evGW0 predicts that orthorhombic LiBH<sub>4</sub> has a calculated band gap of 10.99 eV.
HSE06 predicts that KHBr<sub>2</sub> [I4/mcm, No. 140] has a calculated band gap of 5.54 eV.
DD-RSH-CAM with spin-orbit coupling gives CaPtH₆ [F4̄3m, no. 216] a calculated band gap of 5.27 eV.
r²SCAN+rVV10 gives BaScPt<sub>2</sub>Bi<sub>2</sub> [P3m1, No. 156] a calculated band gap of 0.00 eV.
HSE06 gives NaVMoO<sub>6</sub> [Cm, No. 8] a calculated band gap of 4.24 eV.
r²SCAN predicts that Na<sub>2</sub>Ra [P6<sub>3</sub>/mmc, No. 194] has a calculated band gap of 0.00 eV.
r²SCAN predicts that Cs<sub>2</sub>W<sub>3</sub>O<sub>9</sub>(TeO<sub>3</sub>) [P6<sub>3</sub>, No. 173] has a calculated band gap of 3.21 eV.
HSE06 gives LiCeNH<sub>2</sub> [Cmcm, No. 63] a calculated band gap of 2.35 eV.
Experiment gives ReSeS (alloy, P-1) an optical gap of 1.39 eV (exciton peak in optical absorption). HSE06 predicts that ReSeS [P-1, No. 2] has a calculated band gap of 1.61 eV.
Measurements on Ba2Mn2Sb2O (P63/mmc) find a band gap of 0.61 eV (single crystal, transport gap). HSE06 predicts that Ba<sub>2</sub>Mn<sub>2</sub>Sb<sub>2</sub>O [P6<sub>3</sub>/mmc, No. 194] has a calculated band gap of 1.34 eV.
G0W0 with spin-orbit coupling gives NbSe<sub>2</sub>S<sub>2</sub> [P-1, No. 2] a calculated band gap of 1.11 eV.
When TaSeS (phase not stated) is measured, the band gap is 0 eV (a metal, no gap). r²SCAN gives TaSeS [Pm, No. 6] a calculated band gap of 0.00 eV.